{"compound": "Cs2Y2S3Te", "space_group": "P3m1", "system": "-3% biaxial strain in the (0001) plane", "method": "PBEsol", "remark": "without LO-TO splitting", "highest zone-center phonon [cm-1]": 300}
{"compound": "rhombohedral Ca₂Rh₃Pd", "space_group": "R3̄m, rhombohedral", "method": "PET-OMat-S (machine-learned potential)", "remark": "without LO-TO splitting", "highest zone-center phonon [cm-1]": 252}
{"compound": "tetragonal Zr₈Fe₃Ge", "space_group": "P422, tetragonal", "method": "r²SCAN", "remark": "without LO-TO splitting", "highest zone-center phonon [cm-1]": 226}
{"compound": "WPt2", "space_group": "Immm", "method": "PBEsol", "remark": "without LO-TO splitting", "highest zone-center phonon [cm-1]": 190}
{"compound": "Au3TaSe2Te2", "space_group": "Cmm2", "method": "PET-MAD-S 1.6 (machine-learned potential)", "remark": "without LO-TO splitting", "highest zone-center phonon [cm-1]": 265}
{"compound": "orthorhombic In₂B₂N₃As", "space_group": "Pmm2, orthorhombic", "method": "r²SCAN", "remark": "without LO-TO splitting", "highest zone-center phonon [cm-1]": 876}
{"compound": "trigonal PdNi₂InSb", "space_group": "P3m1, trigonal", "system": "P = 7.5 GPa", "method": "r²SCAN", "remark": "without LO-TO splitting", "highest zone-center phonon [cm-1]": 294}
{"compound": "monoclinic KCdClBr₂", "space_group": "P2₁/m, monoclinic", "system": "cell parameters taken from RbCdClBr₂", "method": "r²SCAN+D3(BJ)-ATM", "remark": "without LO-TO splitting", "highest zone-center phonon [cm-1]": 242}
{"compound": "NiB4", "space_group": "R-3m", "system": "+2% biaxial strain in the (0001) plane", "method": "PBEsol", "remark": "without LO-TO splitting", "highest zone-center phonon [cm-1]": 945}
{"compound": "orthorhombic CuSi₂P₃", "space_group": "Imm2, orthorhombic", "method": "PET-OMAD-S (machine-learned potential)", "remark": "without LO-TO splitting", "highest zone-center phonon [cm-1]": 515}
{"compound": "rock-salt indium nitride", "system": "uniaxially strained by +1% along [111]", "method": "PBEsol", "remark": "without LO-TO splitting", "highest zone-center phonon [cm-1]": 267, "lab value": "InN (F-43m): highest zone-centre phonon = 457 cm⁻¹ (film, Raman scattering)"}
{"compound": "monoclinic Rb₂NaGaI₄", "space_group": "P2/m, monoclinic", "system": "P = 2 GPa", "method": "PBEsol", "remark": "without LO-TO splitting", "highest zone-center phonon [cm-1]": 152}